[DFT (PBEsol)] Fr2Cs3HBr4 (Cm): mean electronic relative permittivity = 2.798, long-wavelength refractive index (mean over directions) = 1.673
[rVV10] Ta2Se (P4/nmm), +1% equibiaxial strain in (001): density of states within about 0.2 eV of the Fermi level = 0.681 states/eV per atom, energy relative to the unstrained cell = 3.394 meV/atom, mean in-plane stress, positive in tension = 2.871 GPa
[rev-vdW-DF2] TaNbPd2 (P4mm), lattice fixed to that of TaVPd2: density of states within about 0.2 eV of the Fermi level = 0.688 states/eV per atom, mean Fermi velocity = 3.935 10⁵ m/s
[PET-OMat-S (machine-learned potential)] AlIn3P2AsSb (P1): shear modulus (Hill average) = 29.11 GPa, Young's modulus (Hill average) = 73.87 GPa, highest zone-centre vibration of the computed cell = 390.1 cm⁻¹, energy of mixing from In4P2AsSb and Al4P2AsSb in the I-4 structure = 2.396 meV/atom, Poisson's ratio (Hill average) = 0.269, Vickers hardness (empirical estimate) = 4.396 GPa
[PET-OMat-S (machine-learned potential)] MnRe3Ga4Si4 (I4mm): formation energy = -0.27 eV per atom
[mBEEF] MgCu2SiS4 (I-42m): volume = 18.7 Å³ per atom; vs experimental value: MgCu2SiS4 (Pmn21): volume = 18.83 Å³/atom (293 K, diffraction)
[r2SCAN meta-GGA] Ag2CdGeTe2Se2 (C2): density = 5.792 g/cm³, mean distance to the nearest neighbour = 2.549 Å, lattice constant a = 13.77 Å, lattice constant b = 6.134 Å, lattice constant c = 6.107 Å, β of the conventional cell = 115.2 °
[HSE06 hybrid DFT] Sc2AlN3 (P-3m1): theoretical smallest direct gap = 3.006 eV
[DFT (PBEsol)] V5Ru (Cmmm): density of states within about 0.2 eV of the Fermi level = 0.968 states/eV per atom, shear modulus (Hill average) = 67.34 GPa, Young's modulus (Hill average) = 183.9 GPa, Drude plasma energy (mean over directions) = 6.224 eV, resistivity times mean free path, ρλ (mean over directions) = 6.203 10⁻¹⁶ Ω m², Poisson's ratio (Hill average) = 0.365
[PET-OMAD-S (machine-learned potential)] Ag2CdSiSe4 (I-42m): elastic constant C44 = 20.65 GPa, Poisson's ratio (Hill average) = 0.375, longitudinal speed of sound in a polycrystal = 3.696 km/s, transverse speed of sound in a polycrystal = 1.654 km/s, elastic Debye temperature = 190.1 K
[WC] L12 PtCo3: density of states within about 0.2 eV of the Fermi level = 1.198 states/eV per atom, mean Fermi velocity = 3.297 10⁵ m/s, spin polarisation near the Fermi level = -67.09 %, shear modulus (Hill average) = 117.6 GPa, Young's modulus (Hill average) = 304.8 GPa, elastic constant C11 = 336.6 GPa
[PET-OMat-S+D3(BJ) (machine-learned potential)] InGaSe2I2 (Cm), +1.5% equibiaxial strain in (010): volume = 33.3 Å³ per atom
[r2SCAN meta-GGA] PbCd3Se4 (Cm): volume = 29.4 Å³ per atom
[TASK] ScInN2 (P-4m2), +1.5% uniaxial strain along [001]: theoretical smallest direct gap = 2.794 eV
[PBEsol+DMFT] InVO4-III, strained +2.25% in shear between [010] and [001]: largest lasting moment of a d shell in the paramagnet = 0.015 μB, largest instantaneous moment of a d shell = 1.476 μB
[DFT (PBEsol)] Cs2Li2ZrSe4 (C222): formation energy = -1.32 eV per atom
[DFT-LDA] TiPdCu2 (Pmmn) (remark: doubtful: it includes the strain energy of another functional's geometry): formation energy = -0.31 eV per atom
[HSE06 hybrid DFT] Sr2ZnO3 (Pnma): theoretical smallest direct gap = 4.302 eV
[MACE-MPA-0 (machine-learned potential)] HgMg3STe3 (P3m1) (remark: without LO-TO splitting): highest zone-center phonon = 333 cm⁻¹
[r2SCAN meta-GGA] Co2RuSn (Fm-3m) (remark: without LO-TO splitting): highest zone-center phonon = 224 cm⁻¹
[vdW-DF-C09] MgLuAu2Zn2 (P-3m1), lattice fixed to that of MgLaAu2Zn2: theoretical band gap = 0.00 eV
[PET-OMAD-S (machine-learned potential)] Rb2NaP (P63/mmc), +1.5% equibiaxial strain in (0001): energy relative to the unstrained cell = 1.375 meV/atom, mean in-plane stress, positive in tension = 0.398 GPa
[MACE-MPA-0 (machine-learned potential)] Rh2InSn3 (Fmm2): volume = 20.1 Å³ per atom
[HSE06 hybrid DFT] NbPt3 (P4/mmm): density of states within about 0.2 eV of the Fermi level = 0.619 states/eV per atom, mean Fermi velocity = 6.594 10⁵ m/s, shear modulus (Hill average) = 94.00 GPa, Young's modulus (Hill average) = 251.0 GPa, elastic constant C11 = 404.2 GPa, elastic constant C12 = 164.2 GPa
[r2SCAN meta-GGA] Mg2Cu3Zn3 (Amm2): theoretical band gap = 0.00 eV
[PET-OMAD-S (machine-learned potential)] CaMgPd2Ga2 (P-3m1): lowest optical phonon at the zone centre (negative if imaginary) = 54.68 cm⁻¹
[r2SCAN meta-GGA] KNaTiF6 (P312), +3% (10-10) biaxial strain, out-of-plane dimension fixed: mean distance to the nearest neighbour = 2.021 Å, shortest distance from F to its first shell of neighbours = 1.878 Å, longest distance from F to its first shell of neighbours = 1.882 Å
[GW (G0W0@PBE)] B2 RuSi: theoretical band gap = 0.00 eV; vs experimental value: RuSi (P213): band gap = 0.26 eV (electrical transport)
[r2SCAN meta-GGA] PbHg4SeTe4 (R3m), lattice fixed to that of CdHg4SeTe4 (remark: doubtful: the gap is so narrow that the bands may be crossed or inverted): theoretical band gap = 0.08 eV
[r2SCAN meta-GGA] ZrCoBi (F-43m), +2% uniaxial strain along [110]: lowest optical phonon at the zone centre (negative if imaginary) = 170.6 cm⁻¹, mean lattice thermal conductivity at 300 K = 16.25 W/(m K), mean lattice thermal conductivity at 300 K with a single isotope of each element = 16.59 W/(m K); vs experimental value: unstrained ZrCoBi (F-43m): thermal conductivity = 9 W/(m K) (polycrystal, 295 K, less the electrons' part)
[r2SCAN meta-GGA] Hg4LaCd (P4/mmm): density = 11.60 g/cm³, mean distance to the nearest neighbour = 3.152 Å, lattice constant a = 3.864 Å, lattice constant c = 10.11 Å
[sX-LDA] In2Ga3AlAs6 (P3m1): theoretical band gap = 0.56 eV